When a 2D sheet of AgBP2S6 (+1.5% equibiaxial in-plane strain) is calculated with PBE, the direction-averaged hole mass mh (harmonic mean) is 0.968 m_e, the E(ε) − E(0) is 2.921 meV atom⁻¹ and the avg. in-plane σ2D (tension > 0) is 0.893 N/m.
When MgCdSn2O6 in R3 (+0.75% biaxial strain in the (11-20) plane) is calculated with PBEsol, the theoretical VBM–CBM gap is 1.40 eV.
We ran rSCAN on BeSc2P2S in P-6m2, no. 187 (remark: doubtful: it includes the strain energy of another functional's geometry) and found that its E_form is -1.15 eV/atom.
We ran PBE on BaSnZr2O6 in Pmm2, no. 25 (remark: doubtful) and found that its direction-averaged hole mass mh (harmonic mean) is 2.794 m_e.
When ScGaAlN3 in Cc, no. 9 is calculated with PBEsol, the average of the 4 shortest interatomic distances from the Sc site is 2.103 Å.
When Ir2Cu3Al3 in P-6m2 (at 4 GPa) is calculated with PBE, the V/N is 14.5 Å³/atom.
When Al2PSb in P3m1, no. 156 (-0.5% [11-20] uniaxial strain) is calculated with PBEsol, the lowest optical phonon frequency at Γ (imaginary shown as negative) is 63.02 cm^-1.
When CaTl2Si2 in P4mm, no. 99 ((110) in-plane biaxial strain of +1%) is calculated with revPBE+D3(BJ), the V/N is 29.0 Å³/atom.
We ran PET-OMAD-S (machine-learned potential) on GaAl3N4 in Cm, no. 8 ((001) in-plane biaxial strain of -0.5%) and found that its E(ε) − E(0) is 0.605 meV atom⁻¹ and its half-trace of the in-plane stress tensor (compression negative) is -1.831 GPa.
When Fe5Co2 in Fmmm is calculated with PET-OMat-S (machine-learned potential), the V/N is 11.4 Å³/atom.
We ran PBEsol on WCoAl2 in P4/mmm, no. 123 and found that its V/N is 13.2 Å³/atom.
When a sheet of ZrSnSe4 (+1% uniaxial strain in its plane, at right angles to a shortest lattice vector) is calculated with PBE, the E_vac − EF is 5.82 eV.
We ran PBEsol on GaAl3Se6 in R-3, no. 148 and found that its V/N is 21.2 Å³/atom.
We ran PBE on a sheet of In6Se5S and found that its theoretical VBM–CBM gap is 1.43 eV.
When Pb2CGe in R3m, no. 160 is calculated with PBEsol, the E_form is 1.01 eV/atom.
We ran MACE-MPA-0 (machine-learned potential) on SnNb3Ge4 in Pmm2 (remark: without LO-TO splitting) and found that its highest phonon wavenumber at q = 0 (without LO–TO splitting) is 200 cm^-1.
When Ge3Si5 in P3m1, no. 156 is calculated with PET-OMAD-S (machine-learned potential), the V/N is 20.9 Å³/atom.
When Ta3Al5 in Pmmm, no. 47 (sheared by +3.6% between the [010] and [100] axes) is calculated with PET-OMAD-S (machine-learned potential), the E(ε) − E(0) is 7.328 meV atom⁻¹ and the shear stress is 4.107 GPa.
When a 2D sheet of CuO is calculated with WC, the mean density of states in a window of roughly ±0.4 eV centred on EF is 0.450 states/eV per atom.
We ran vdW-DF-cx on WTi3O8 in P2/m, no. 10 (sheared by +1.5% between the [010] and [001] axes) (remark: doubtful) and found that its mean density of states in a window of roughly ±0.4 eV centred on EF is 0.398 states/eV per atom.
We ran r2SCAN on TaSi in P6_3/mmc, no. 194 (at a pressure of 4.5 GPa) and found that its lowest optical phonon frequency at Γ (imaginary shown as negative) is 72.38 cm^-1.
We ran PBEsol on HfTiS4 in P-4m2, no. 115 and found that its length of lattice vector a is 4.253 Å, its c is 6.184 Å, its ρ_calc is 5.264 g/cm^3 and its mean distance to the closest neighbouring atom is 2.458 Å.
We ran PW91 on Cu2S in Pn-3m, no. 224 (remark: doubtful: it includes the strain energy of another functional's geometry) and found that its E_form is -0.11 eV/atom. Experiment gives Cu2S (α) a formation enthalpy of -79.5 kJ/mol (298.15 K).
When YGaN2 in P3m1 (+1.2% biaxial strain in the (0001) plane) is calculated with PBE (remark: doubtful: it includes the strain energy of another functional's geometry), the E(ε) − E(0) is -1.621 meV atom⁻¹.
We ran GW (G0W0 from PBE) on InAlN2 in P3m1 and found that its theoretical VBM–CBM gap is 1.68 eV. As measured, Al0.5In0.5N (alloy, wurtzite, P63mc) has an optical gap of 2.56 eV (film, sputtered on sapphire, degenerate n-type 10^20-10^21 cm-3, Burstein-Moss shifted).
When cubic K3Sb (at a pressure of 4 GPa) is calculated with PBE, the V/N is 32.2 Å³/atom. In the lab, K3Sb (Fm-3m) at ambient pressure shows a volume of 38.29 Å³/atom (diffraction).
We ran PBE on AuInTe2 in R-3m, no. 166 (remark: without LO-TO splitting) and found that its highest phonon wavenumber at q = 0 (without LO–TO splitting) is 112 cm^-1.
When Al5P4As in I-4 (-3% biaxial strain in the (001) plane, other dimensions held) is calculated with r2SCAN, the direction-averaged hole mass mh (harmonic mean) is 0.358 m_e, the E(ε) − E(0) is 25.24 meV atom⁻¹ and the half-trace of the in-plane stress tensor (compression negative) is -6.713 GPa.
We ran revPBE on CsVI3 in P6_3/mmc, no. 194 (non-spin-polarized) (remark: doubtful: it includes the strain energy of another functional's geometry) and found that its relative energy vs. FM start is 1469 meV per V atom.
When YSc2AlN4 in C2, no. 5 ((100) in-plane biaxial strain of +1.5%) is calculated with PBEsol, the V/N is 11.6 Å³/atom.
We ran rev-vdW-DF2 on GeSiC2 in P-6m2 and found that its theoretical VBM–CBM gap is 1.43 eV.
When ZnIn2O4 in Pnma, no. 62 (+2.4% [100] uniaxial strain) is calculated with PBEsol, the V/N is 12.9 Å³/atom.